DFT results

With rev-vdW-DF2, we obtain for Sc2AlInTe6 (Cm) a density of states within about 0.2 eV of the Fermi level of 0.149 states/eV per atom.
Calculations on orthorhombic MgAl2Se4 (Ima2) (ordered, space group C2) with WC (remark: doubtful: it includes the strain energy of another functional's geometry) yield an energy of formation of -0.92 eV per atom.
Calculations on LiCd2AlSe4 (I-4) with rSCAN yield a hole mass (harmonic mean over directions) of 0.464 m_e.
With PET-OMat-S (machine-learned potential), we obtain for Zr4RuAu (P4/mmm) a volume of 20.2 Å³ per atom.
Calculations on monoclinic CdSr2O3 (C2/c) with PBEsol yield an energy of formation of -2.22 eV per atom.
With r2SCAN+D3(BJ), we obtain for trigonal In4Ga2Te3Se3 (P3m1) (at a pressure of 4 GPa) a volume of 27.7 Å³ per atom.
With SevenNet-0 (machine-learned potential), we obtain for CaIr2In2 (I4/mmm) (+1% uniaxial strain along [001]) an energy relative to the unstrained cell of 0.489 meV/atom and a uniaxial stress, positive in tension of 0.713 GPa.
With PBEsol, we obtain for rhombohedral CsKInBi (R3m) (at a pressure of 1.5 GPa) a hole mass (harmonic mean over directions) of 0.633 m_e.
With r²SCAN, we obtain for TlGaF6 (R-3) (on the lattice of InGaF6) a calculated band gap of 3.59 eV.
Calculations on monoclinic CrMo2Mn6Si3 (C2/m) with SevenNet-l3i5 (machine-learned potential) yield a volume of 11.9 Å³ per atom.
Calculations on cubic RePd12 (Im-3) with PBEsol yield a bulk modulus of 194 GPa.
With PBEsol, we obtain for tetragonal SrCu2O2 (I4_1/amd) (+2% (001) biaxial strain) a mean electron mass of 0.38 electron masses.
Calculations on tetragonal RhSn2 (I4/mcm) with r²SCAN yield a volume of 19.8 Å³ per atom. Measurements on RhSn2 (I4/mcm) find a volume of 19.25 Å³/atom (diffraction).
Calculations on cubic KVN2 (Fd-3m) (in the RbVN2 lattice) with HSE03 yield a calculated smallest direct gap of 1.098 eV.
With PBEsol, we obtain for tetragonal Ti2Ni4SnGa (P4/mmm) a density of states within about 0.2 eV of the Fermi level of 0.871 states/eV per atom, a shear modulus (Hill average) of 51.98 GPa, a Young's modulus (Hill average) of 141.5 GPa, an elastic constant C11 of 262.8 GPa, an elastic constant C12 of 105.8 GPa and an elastic constant C13 of 146.8 GPa.
With AK13, we obtain for tetragonal CsTl2NbTe4 (I-42m) (remark: doubtful) a mean electron mass of 1.66 electron masses.
Calculations on tetragonal ScB4Sb5 (I-4) with r²SCAN yield a volume of 21.3 Å³ per atom.
With PBEsol, we obtain for hexagonal Y3Ni2Cu3 (P-62m) a calculated band gap of 0.00 eV.
With EAM (force field), we obtain for tetragonal Co2Pt2PdNi (P4mm) a lowest optical phonon at the zone centre (negative if imaginary) of 66.59 cm⁻¹.
With TASK, we obtain for tetragonal CsMg4Bi3 (P4/mmm) a hole mass (harmonic mean over directions) of 0.756 m_e.
Calculations on cubic NpFe2 (Fd-3m) with MS-B86bl (remark: doubtful) yield a density of states within about 0.2 eV of the Fermi level of 2.072 states/eV per atom, a spin polarisation near the Fermi level of -75.07 % and a largest spin moment on one atom of 3.370 μB. Measurements on NpFe2 (Fd-3m) find an ordered moment of 1.05 μB (powder, for Fe, 5 K, polarized neutron diffraction in high field).
With PBEsol+U, we obtain for cubic CmO2 (Fm-3m) a net moment of 2.00 μB per atom.
Calculations on Na8Mo2N4SO3 (P1) with PBEsol yield a mean electron mass of 0.89 electron masses.
With TM, we obtain for tetragonal CdMoIr2 (P4/mmm) a density of states within about 0.2 eV of the Fermi level of 0.544 states/eV per atom and a mean Fermi velocity of 6.076 10⁵ m/s.
Calculations on rhombohedral Pt2Cu2Zn (R-3m) with r²SCAN yield a volume of 13.6 Å³ per atom.
Calculations on monoclinic PbCaFeN2 (C2/m) with PBEsol yield a density of 6.846 g/cm³, a mean distance to the nearest neighbour of 1.999 Å, a lattice constant a of 10.96 Å, a lattice constant b of 5.064 Å, a lattice constant c of 6.437 Å and a β of the conventional cell of 116.0 °.
With HSE06, we obtain for ZrGeO4 (I-4m2) a volume of 12.3 Å³ per atom. In experiments on ZrGeO4 (I41/a), the volume is 10.41 Å³/atom (diffraction).
With HISS, we obtain for triclinic C10H16N2O2 (P-1) (at a pressure of 1 GPa) a calculated smallest direct gap of 4.509 eV.
Calculations on cubic Sc2RuPd (Fm-3m) (in the Sc2RuNi lattice) with HLE17 yield a density of states within about 0.2 eV of the Fermi level of 0.467 states/eV per atom and a mean Fermi velocity of 4.393 10⁵ m/s.
Calculations on rhombohedral Hg2Mg3SSe4 (R3m) (uniaxial [0001] strain of +1.6%) with r²SCAN yield an energy relative to the unstrained cell of 1.320 meV/atom and a uniaxial stress, positive in tension of 1.022 GPa.
Calculations on Cr2TaHfC4 (P2/m) with r2SCAN+rVV10 (remark: not the ground state) yield a density of states within about 0.2 eV of the Fermi level of 0.336 states/eV per atom, a spin polarisation near the Fermi level of 56.01 % and a largest spin moment on one atom of 2.259 μB.
With r2SCAN+rVV10+SOC, we obtain for orthorhombic TaCu6Al5 (Cmmm) a density of states within about 0.4 eV of the Fermi level of 0.360 states/eV per atom.